First-principles data

compound  symmetry  observed  theory  volume [Å³ per atom]
CuAlSeS  Cc  -  r2SCAN  20
Zn2OTe  I-42d  -  r2SCAN  18
Mg6CdHf(BO3)6  R-3  -  r2SCAN  11
Pd2Au5Zn  P4mm  -  r2SCAN  16
Ni5(PO4)4  P-1  -  r2SCAN  10
Ba2LaCu3O7  Pmmm  -  r2SCAN  14
K3VO4  I-42m  volume 17.82 Å³/atom (diffraction)  HSE06  20
Ba4CaTi5O15  Cm  -  r2SCAN  13